First-principles data

Within r2SCAN+D3(BJ), Cd3Zn3Se2Te4 (space group Cm) is found to have a volume of 29.2 Å³ per atom.
Within DFT-HSE06, CsMnSe2 (space group I-4m2) is found to have a magnetic moment of 1.00 μB per atom.
Within SCAN+rVV10, hexagonal GaPt2Hf (space group P6_3/mmc, No. 194) is found to have a density of states within about 0.2 eV of the Fermi level of 0.358 states/eV per atom.
orthorhombic MoKCs2Br3F3 (space group Fmm2, No. 42) was studied in DFT-PBEsol (remark: doubtful), where its electron effective mass equals 2.29 electron masses.
Within PET-OMat-S+D3(BJ) (machine-learned potential), MgCd5Se4Te2 (space group P31m) is found to have an elastic constant C44 of 10.81 GPa, a Poisson's ratio (Hill average) of 0.371, a longitudinal speed of sound in a polycrystal of 3.444 km/s, a transverse speed of sound in a polycrystal of 1.557 km/s and an elastic Debye temperature of 168.1 K.
Within rigid-ion Morse (force field), Mg2SiO4 (space group P-3m1) (+1.2% uniaxial strain along [1-100]) is found to have a volume of 10.8 Å³ per atom. Experimentally, unstrained Mg2SiO4 (Pnma) has a volume of 10.34 Å³/atom (diffraction).
Within DFT-HSE06, HfRuCoZn (space group F-43m) is found to have a density of states within about 0.2 eV of the Fermi level of 0.526 states/eV per atom, a mean Fermi velocity of 5.390 10⁵ m/s, a shear modulus (Hill average) of 73.76 GPa, a Young's modulus (Hill average) of 195.4 GPa, an elastic constant C11 of 272.1 GPa and an elastic constant C12 of 142.3 GPa.
MgLa2SiO6 (space group I4/m) (+1.2% biaxial strain in the (001) plane) was studied in DFT-r2SCAN, where its calculated smallest direct gap equals 4.209 eV.
orthorhombic GaLa2Si2 (space group Immm, No. 71) was studied in DFT-r2SCAN, where its density of states within about 0.2 eV of the Fermi level equals 0.636 states/eV per atom, its Drude plasma energy (mean over directions) equals 3.664 eV and its resistivity times mean free path, ρλ (mean over directions) equals 18.18 10⁻¹⁶ Ω m².
Within DFT-HSE06, hexagonal MoHfCN (space group P-6, No. 174) is found to have a density of states within about 0.4 eV of the Fermi level of 0.353 states/eV per atom.
Within DFT-PBEsol, cubic perovskite FeCaO3 (remark: without LO-TO splitting) is found to have a highest zone-center phonon of 621 cm⁻¹.
Sr2Pd (space group I4/mcm) was studied in DFT (LDA), where its density of states within about 0.2 eV of the Fermi level equals 0.482 states/eV per atom.
Within DFT-PBEsol, AgAlSiO4 (space group I-4) (remark: doubtful) is found to have a hole mass (harmonic mean over directions) of 4.223 m_e.
orthorhombic Co2BaAs2 (space group Fmmm, No. 69) was studied in PBEsol+DMFT, where its calculated band gap equals 0.00 eV. In experiments on Co2BaAs2 (I4/mmm), the band gap is 0 eV (a metal, no gap).
hexagonal Au2Hf (space group P6/mmm, No. 191) was studied in DFT-r2SCAN (remark: without LO-TO splitting), where its highest zone-center phonon equals 165 cm⁻¹.
CsMg4Bi3 (space group P4/mmm) was studied in DFT-PBEsol (remark: without LO-TO splitting), where its highest zone-center phonon equals 255 cm⁻¹.
Within DFT-r2SCAN, tetragonal CoCuP (space group P4/nmm, No. 129) is found to have a volume of 11.8 Å³ per atom.
PtRhB2 (space group I-4m2) (at 1.5 GPa) was studied in DFT-r2SCAN, where its lattice constant a equals 3.777 Å, its lattice constant c equals 7.439 Å, its density equals 9.999 g/cm³, its mean distance to the nearest neighbour equals 1.927 Å, its shortest distance from Pt to its first shell of neighbours equals 2.138 Å and its longest distance from Pt to its first shell of neighbours equals 2.138 Å.
cubic Rh2AlSc (space group Fm-3m, No. 225) (on the lattice of ScZrRh2) was studied in DFT-HSE06, where its lowest optical phonon at the zone centre (negative if imaginary) equals 138.8 cm⁻¹.
Within RS-DDH, triclinic GaHgF4 (space group P-1, No. 2) is found to have a calculated smallest direct gap of 4.275 eV.
hexagonal Cu4NiCa (space group P-6m2, No. 187) was studied in DFT-r2SCAN, where its phonon-limited resistivity at 300 K equals 7.3 μΩ cm.
monoclinic CaSrSe4 (space group C2, No. 5) was studied in PET-OMat-S (machine-learned potential), where its volume equals 28.3 Å³ per atom.
triclinic NiPtCoMn (space group P-1, No. 2) was studied in MACE-MPA-0 (machine-learned potential), where its volume equals 12.9 Å³ per atom.
tetragonal Ni3Ti5 (space group P4/mmm, No. 123) (on the lattice of Ti5Ir3) was studied in HISS, where its density of states within about 0.2 eV of the Fermi level equals 0.560 states/eV per atom.